rubidium fluoride [Fm3̄m] / HSE06 hybrid DFT / calculated band gap 8.1 eV; vs expt.: band gap = 10.4 eV
ordered Sn₀.₇₅Si₀.₂₅O₂ [Cmmm] / PBE0@PBE / calculated band gap 3.5 eV
Sc₂LuLaO₆ [P3̄m1], +1% (0001) biaxial strain / GGA-PBE / calculated band gap 3.1 eV
wurtzite gallium nitride [P6₃mc], -0.75% (0001) biaxial strain / GW (G0W0 from PBE) / calculated band gap 2.9 eV; vs expt.: unstrained GaN (wurtzite, P63mc): band gap = 3.44 eV (300 K)
Ga₂NAs [P3m1], at a pressure of 5 GPa / LAK / calculated band gap 0.0 eV
Ga₂InB₃N₆ [P3m1] / HSE06@PBE / calculated band gap 1.7 eV
CoIr2Si6 [I4/mmm] / GGA-PBE / calculated band gap 0.0 eV
Na₃Cl₂I [P3̄m1], +2.4% (0001) biaxial strain / HSE06@PBE / calculated band gap 4.0 eV
ordered Mg₀.₂₅Zn₀.₇₅O [Amm2] / HSE06@PBE / calculated band gap 3.0 eV; vs expt.: Mg0.25Zn0.75O (alloy, P63mc): band gap = 3.83 eV (film, optical absorption)
ordered InP₀.₅As₀.₅ [P3m1] / r2SCAN meta-GGA / calculated band gap 0.3 eV
Co2AgCu [R3m], +2% biaxial strain in the (0001) plane / GGA-PBEsol / calculated band gap 0.0 eV
rock salt mercury sulfide / r2SCAN meta-GGA / calculated band gap 0.0 eV; vs expt.: HgS (P3121): band gap = 2.1 eV (red form)